We ran HSE06+D3 on portlandite Ca(OH)2 and found that its calculated band gap is 6.18 eV.

We ran DFT (r2SCAN) on orthorhombic V4AlGeC2 (Pmma) and found that its calculated band gap is 0.00 eV.

We ran DFT (r2SCAN) on tetragonal Y2Au2In (P4/mbm) and found that its calculated band gap is 0.00 eV.

When rhombohedral Na2Pt3Se (R-3m) is calculated with DFT-PBEsol, the calculated band gap is 0.00 eV.

We ran DFT (r2SCAN) on tetragonal Lu2PtN2 (I4/mmm) and found that its calculated band gap is 0.00 eV.

We ran hybrid DFT (HSE06) on 3R beta-CuSCN (R3m) and found that its calculated band gap is 3.35 eV. Experiment gives it an optical gap of 3.6 eV (β, p-type, absorption edge at 345 nm, diffuse reflectance).

We ran hybrid DFT (HSE06) on trigonal CaB6N6Cl2 (P3) and found that its calculated band gap is 4.83 eV.

We ran DFT (r2SCAN) on cubic Li3Sb and found that its calculated band gap is 1.10 eV. Measurements on it find a band gap of 1.25 eV (β).

We ran DD-r2SCANH with spin-orbit coupling on YOI (P4/nmm) and found that its calculated band gap is 5.02 eV.

We ran DFT (r2SCAN) on Mo2P (Pmmn) and found that its calculated band gap is 0.00 eV.

We ran DD-r2SCANH with spin-orbit coupling on MgPdF6 (R-3) and found that its calculated band gap is 6.63 eV.

When monoclinic CaHg2O2 (C2/m) is calculated with r2SCAN+rVV10, the calculated band gap is 2.06 eV.

We ran DFT (r2SCAN) on orthorhombic NaCl3 (Pnma) and found that its calculated band gap is 2.93 eV.

We ran hybrid DFT (HSE06) on TaO2F (Cc) and found that its calculated band gap is 4.72 eV. When TaO2F (perovskite-type with empty A site, Pm-3m) is measured, the band gap is 4.1 eV (powder, diffuse reflectance).

When La2NCl3 (Ibam) is calculated with hybrid DFT (HSE06), the calculated band gap is 4.47 eV.

When orthorhombic LiPdCu4 (Cmmm) is calculated with DFT (r2SCAN), the calculated band gap is 0.00 eV.

When hexagonal SrBe3O4 (P-62c) is calculated with DFT (r2SCAN), the calculated band gap is 4.65 eV.

We ran hybrid DFT (HSE06) on trigonal LaAlTeO6 (P312) and found that its calculated band gap is 5.47 eV.

We ran hybrid DFT (HSE06) on rhombohedral RbCd4As3 (R-3m) and found that its calculated band gap is 0.06 eV.

We ran hybrid DFT (HSE06) on tetragonal SiS2 (P-4m2) and found that its calculated band gap is 2.68 eV.

When hexagonal Rb2Zn2AsP (P-6m2) (start: r²SCAN) is calculated with GW (G0W0@r2SCAN), the calculated band gap is 1.41 eV.

We ran GW (G0W0@r2SCAN) on tetragonal SnF2 (P4/nmm) (start: r²SCAN) and found that its calculated band gap is 5.09 eV.

When tetragonal Na2HgSnTe4 (I-4) is calculated with hybrid DFT (HSE06), the calculated band gap is 1.65 eV.

We ran hybrid DFT (HSE06) on rhombohedral Na3Ag3Sb2 (R-3m) and found that its calculated band gap is 0.65 eV.

When orthorhombic CsPtTlP2 (Cmcm) is calculated with r2SCAN+rVV10, the calculated band gap is 0.82 eV.

We ran HSE06+D3 on Al2SeS2 (I41md) and found that its calculated band gap is 3.76 eV.

When trigonal CsHgCl3 (P3221) is calculated with an optimally tuned hybrid with spin-orbit coupling, the calculated band gap is 3.61 eV.

We ran DFT (r2SCAN) on tetragonal KW2O6 (P4/m) and found that its calculated band gap is 0.00 eV.

When SrGeO3 (P-1) is calculated with hybrid DFT (HSE06), the calculated band gap is 5.40 eV. When SrGeO3 (cubic perovskite, Pm-3m) is measured, the band gap is 2.8 eV.

When cubic CuZnAs (F-43m) is calculated with hybrid DFT (HSE06), the calculated band gap is 0.12 eV.

When trigonal Tl2SnAs2Se6 (P-3) is calculated with hybrid DFT (HSE06), the calculated band gap is 1.06 eV. Experiment gives it a band gap of 1.08 eV (powder, diffuse reflectance).

When tetragonal BaPtCl5 (P-4m2) is calculated with r2SCAN+D3, the calculated band gap is 0.00 eV.